## RbAg2SbS4 [P3221]
r2SCANh results
unit-cell parameter a: 6.669 Å
lattice parameter c: 16.754 Å
measured: a = 6.63, c = 16.7 Å (crystal structure determination)

## α-Li3BO3
B3LYP results
unit-cell parameter a: 3.275 Å
unit-cell parameter b: 9.152 Å
lattice parameter c: 8.350 Å
interaxial angle β: 101.70 degrees

## monoclinic GaTe [C2/m]
revPBE results
remark: it relaxed far from the starting structure
unit-cell parameter a: 23.495 Å
unit-cell parameter b: 4.178 Å
lattice parameter c: 13.050 Å
interaxial angle β: 121.79 degrees
measured: a = 17.404, b = 4.077, c = 10.456 Å (on the paper's own axes)

## Na2WO4 [Fd-3m]
revTPSS results
unit-cell parameter a: 9.168 Å
measured: a = 9.13 Å (298 K, time-of-flight neutron powder diffraction)

## argyrodite Ag8GeS6
DFT (PBEsol) results
remark: it relaxed far from the starting structure
unit-cell parameter a: 14.929 Å
unit-cell parameter b: 7.358 Å
lattice parameter c: 10.469 Å
measured: a = 15.147, b = 7.47, c = 10.585 Å (298 K, powder XRD, on the paper's own axes)

## sodium β-alumina (Al11NaO17)
rVV10 results
unit-cell parameter a: 5.667 Å
lattice parameter c: 22.811 Å
measured: a = 5.58, c = 22.45 Å (β-alumina)

## LiBO2 [P21/c]
r2SCAN0 results
unit-cell parameter a: 5.791 Å
unit-cell parameter b: 4.329 Å
lattice parameter c: 6.381 Å
interaxial angle β: 115.13 degrees
measured: a = 5.853, b = 4.346 Å (monoclinic, infinite BO2 chains, single crystal, P2_1/c setting, single-crystal XRD, on the paper's own axes)

## geikielite (MgTiO3) [R-3]
DFT-LDA results
unit-cell parameter a: 5.000 Å
lattice parameter c: 13.686 Å
measured: a = 5.054, c = 13.898 Å (ilmenite, ceramic, hexagonal setting, X-ray diffraction)

## D024 Pd3Ti [P63/mmc]
rVV10 results
unit-cell parameter a: 5.591 Å
lattice parameter c: 9.135 Å
measured: a = 5.489, c = 8.964 Å

## V2Ag4O7 [Pbca]
B3LYP results
remark: it relaxed far from the starting structure
unit-cell parameter a: 10.981 Å
unit-cell parameter b: 16.038 Å
lattice parameter c: 20.180 Å

## α-Al2SrO4
r2SCAN meta-GGA results
unit-cell parameter a: 5.164 Å
unit-cell parameter b: 8.808 Å
lattice parameter c: 8.445 Å
interaxial angle β: 93.50 degrees
measured: a = 8.447, b = 8.816, c = 5.163 Å (diffraction, on the paper's own axes)

## rhombohedral perovskite CsGeBr3
AM05 results
unit-cell parameter a: 7.932 Å
lattice parameter c: 10.057 Å
measured: a = 7.899, c = 9.998 Å (powder X-ray diffraction)

## Bi2Ca [Cmcm]
SCAN results
unit-cell parameter a: 4.727 Å
unit-cell parameter b: 17.027 Å
lattice parameter c: 4.535 Å
measured: a = 4.696, b = 17.081, c = 4.611 Å (orthorhombic ZrSi2 type, 300 K, powder XRD, on the paper's own axes)

## InAs
DFT (PBE) results
unit-cell parameter a: 6.186 Å
measured: a = 6.06 Å (unstrained)

## RbScSe2O6 [P63mc]
optB88-vdW results
unit-cell parameter a: 5.670 Å
lattice parameter c: 11.845 Å
measured: a = 5.593, c = 12.233 Å (298 K, diffraction)

## ThS [Fm-3m]
HSE06 hybrid DFT results
unit-cell parameter a: 5.687 Å
measured: a = 5.67 Å (NaCl type)